DFT results

formula  space group  system  lab value  theory  theoretical electronic band gap [eV]
Cd2TaNbO7  Cm, monoclinic  -  -  SOGGA11-X  6.7
Cs2ThI6  P-3m1  -  -  HSE  4.1
BaPdP  I4_1md, tetragonal  -  -  r²SCAN  0.0
UFe2CSi  Cmcm, orthorhombic  -  -  HSE  0.0
Y3Ir2NiAl3  P-62m  (10-10) surface, 6.0 Å film  -  r²SCAN  0.0
TiPd4Al3  R-3m  (11-20) surface, 4.3 Å film  -  r²SCAN  0.0
CdSnSb2  -  (110) film, about 14 Å thick, with As for the outermost Sb  -  GGA-PBEsol  0.2
TlHgCl3  Pnma, orthorhombic  -  band gap = 2.74 eV (single crystal, 292 K, optical absorption edge)  HISS  4.1